Task: estimate the DFT (PBE) result for TbMg7 in R-3m.
Answer: bulk elastic modulus 37 GPa

Q: What does HSE06 hybrid DFT give for tetragonal strontium lanthanum gallate in I4mm?
A: The calculated minimum direct band gap is 5.02 eV.

Task: estimate the r2SCAN meta-GGA result for orthorhombic AuPt3K2 in Cmcm.
Answer: crystal density 11.74 g/cm^3, atomization energy per atom 3.91 eV per atom and D(EF) 0.51 per eV per atom

Task: estimate the r2SCAN+rVV10 result for Bi2O3 in Pnma.
Answer: crystal density 9.68 g/cm^3, formation energy with respect to competing phases 45 meV atom⁻¹ and atomization energy per atom 4.03 eV per atom
As measured, Bi2O3 (P21/c) has a cohesive energy of 1735.6 kJ/mol, or 3.5977 eV per atom (298.15 K, enthalpy of atomisation at 298 K). As measured, Bi2O3 (bismite, P21/c) has a density of 9.37 g/cm³.

Task: estimate the r2SCAN meta-GGA result for orthorhombic PbNi2Lu2 in Immm.
Answer: ΔHf -0.43 eV per atom

Task: estimate the r2SCAN meta-GGA result for orthorhombic Co2ThB6 in Immm.
Answer: bulk elastic modulus 242 GPa

Q: What does r2SCAN meta-GGA give for hexagonal TlAuNa2 in P63/mmc?
A: The ΔHf is -0.26 eV per atom.

Task: estimate the r2SCAN+rVV10 result for monoclinic AlLuCl6 in C2.
Answer: crystal density 3.43 g/cm^3, formation energy with respect to competing phases 18 meV atom⁻¹ and atomization energy per atom 4.25 eV per atom

Q: What does r2SCAN+U give for tetragonal TiNiO2F2 in I41md?
A: The average volume per atom is 10.8 Å^3/atom.

Q: What does r2SCAN with spin-orbit coupling give for orthorhombic BiAuK2 in Cmcm?
A: The r²SCAN spin-splitting energy ΔE at the VBM is 0.000 meV, the Rashba spin-orbit coupling strength at the top of the valence band in r2SCAN is 0.00 eV Å, the r2SCAN spin splitting at the conduction band minimum is 0.000 meV, the Rashba parameter at the conduction band minimum (r2SCAN) is 0.00 eV Å and the valley splitting energy at the top of the valence band with the r2SCAN meta-GGA is 0.000 meV.

Task: estimate the r2SCAN meta-GGA result for hexagonal NiLaSb in P63/mmc.
Answer: average volume per atom 23.8 Å^3/atom

Q: What does r2SCAN+rVV10 give for gamma-disilver tungstate?
A: The ΔHf is -1.40 eV per atom.
Measurements on Ag2WO4 (phase not stated) find a formation enthalpy of -221.2 kcal/mol, or -1.37 eV/atom (298 K).

Q: What does HSE06 hybrid DFT give for rhombohedral TbLiS2 in R-3m (remark: 4f levels left out)?
A: The calculated minimum direct band gap is 3.76 eV.

Q: What does r2SCAN+U give for TbCrO3 in Pnma (remark: 4f moments left out)?
A: The largest atomic magnetic moment is 2.37 Bohr magnetons, the saturation magnetization is 0.00 T and the ferromagnetic stabilization energy relative to the lowest competing magnetic order is -28 meV per magnetic atom.
As measured, it has an ordered moment of 8.6 μB (for Tb, 1.5 K).

Task: estimate the DFT (PBE) result for orthorhombic Fe2Mn4As3 in Amm2.
Answer: crystal density 7.85 g/cm^3, formation energy with respect to competing phases 9 meV atom⁻¹, atomization energy per atom 3.99 eV per atom and D(EF) 0.32 per eV per atom

Task: estimate the PBEsol+DMFT at 600 K, paramagnetic result for tetragonal Mo2NiO6 in P42/mnm (double counting: following, kelvin: 600).
Answer: paramagnetic bandgap Eg calculated with DMFT 0.7 eV, largest long-lived local moment along one axis in paramagnetic DMFT 1.8 Bohr magnetons and maximum instantaneous local moment along a single axis (DMFT) 1.85 Bohr magnetons

Q: What does r2SCAN meta-GGA give for Zr3O in R-3c?
A: The average volume per atom is 18.0 Å^3/atom.
As measured, Zr3O (R-3c) has a volume of 17.83 Å³/atom (diffraction).

Task: estimate the r2SCAN meta-GGA result for orthorhombic diiron nickel tetraoxide in Pmma.
Answer: crystal density 5.34 g/cm^3, formation energy with respect to competing phases 65 meV atom⁻¹ and atomization energy per atom 5.14 eV per atom
In experiments on NiFe2O4 (spinel, Fd-3m), the density is 5.38 g/cm³ (298 K).

Q: What does r2SCAN meta-GGA give for monoclinic RhGeS in P21/c?
A: The crystal density is 6.98 g/cm^3, the formation energy with respect to competing phases is 36 meV atom⁻¹, the atomization energy per atom is 4.66 eV per atom and the D(EF) is 0.05 per eV per atom.

Q: What does DFT (PBE) give for hexagonal GST225 in P-3m1?
A: The average volume per atom is 31.6 Å^3/atom.

Task: estimate the DFT (PBE) result for orthorhombic Os2VTa3B3 in Pmma.
Answer: ΔHf -0.62 eV per atom

Task: estimate the r2SCAN+U result for monoclinic Cr2SrO4 in P2/c.
Answer: ΔHf -2.64 eV per atom

Q: What does r2SCAN+U give for Li2CrO2F in P-3m1?
A: The magnetic moment is 0.00 μB per atom.

Q: What does r2SCAN meta-GGA give for tetragonal BeNi2Mn in P4/mmm?
A: The ΔHf is -0.36 eV per atom.

Task: estimate the r2SCAN meta-GGA result for cubic SrBaO2 in Fd-3m.
Answer: average volume per atom 19.2 Å^3/atom

Task: estimate the r2SCAN meta-GGA result for Sr3SiO5 in P4/ncc.
Answer: magnetic moment 0.00 μB per atom

Q: What does r2SCAN+rVV10 give for monoclinic trilithium borate in P21/c?
A: The crystal density is 2.22 g/cm^3 and the atomization energy per atom is 5.26 eV per atom.

Q: What does HSE06 hybrid DFT give for monoclinic LiNaP2O6 in C2?
A: The calculated E_gap is 7.23 eV.

Q: What does r2SCAN+U give for monoclinic AlFeBi2O6 in C2/m?
A: The magnetic moment is 0.00 μB per atom.

Task: estimate the HSE06 hybrid DFT result for hexagonal PtAcP in P63/mmc.
Answer: ΔHf -1.51 eV per atom

Q: What does DFT (PBE) give for BaCuSb in P63/mmc?
A: The ΔHf is -0.72 eV per atom.

Q: What does HSE06 hybrid DFT give for orthorhombic CuRb2Sb in Cmcm?
A: The average volume per atom is 36.9 Å^3/atom.